First-principles data

Task: estimate the r2SCAN+U result for chromium molybdenum oxide (Cr2MoO6) in P321.
Answer: highest magnetic moment on any atom 2.45 μB, saturation magnetization 0.76 T and E(lowest non-FM order) − E(FM) 12 meV per magnetic atom

Q: What does r2SCAN give for Cs2Hf4Sb4ON in P4/mmm?
A: The total magnetic moment per atom is 0.00 μB/atom.

Task: estimate the r2SCAN+rVV10 result for B2TeF6 in P31.
Answer: bulk modulus B_0 9 GPa

Q: What does r2SCAN give for a neutral vacancy on the calcium sublattice (VCa) in Ca-Ni-Rh compound CaNi2Rh3 in P6/mmm (calcium chemical potential at its upper limit)?
A: The formation energy is 5.00 eV.

Task: estimate the r2SCAN result for Ca3AsTe in I4/mmm.
Answer: shear elastic modulus 30 GPa and modulus of elasticity 72 GPa

Task: estimate the r2SCAN result for ZnBeAlPN4 in Pna21.
Answer: bulk modulus B_0 213 GPa

Task: estimate the derived from HSE06, and from the study of self-trapping (r2SCAN, with the carrier's self-interaction removed), with any spin-orbit correction result for beryllium vanadium oxide (BeV2O6) in C2.
Answer: calculated band gap (including any spin-orbit correction) minus the self-trapped electron level depth 3.19 eV

Q: What does r2SCAN give for UPt3 in P63/mmc?
A: The highest magnetic moment on any atom is 1.74 μB, the saturation magnetization is 0.31 T, the absolute value of the spin polarization at E_F is 78 % and the E(lowest non-FM order) − E(FM) is 14 meV per magnetic atom.
Experimentally, UPt3 (P63/mmc) has an ordered moment of 0.02 μB (MgCd3 type, for U, approximate value, neutron diffraction).

Q: What does HSE06 give for Mg2Be3(PO4)3(OH)·6H2O in P6_3?
A: The calculated E_g is 7.43 eV.

Q: What does r2SCAN give for KTl3Zn2B4O10 in P1?
A: The bulk modulus B_0 is 31 GPa.

Q: What does r2SCAN give for bismuth platinate pyrochlore?
A: The volume is 12.9 Å³ per atom.
In experiments on it, the volume is 12.68 Å³/atom (diffraction).

Q: What does HSE06 give for SnSiSeS in P2_1/m?
A: The calculated E_g is 0.89 eV.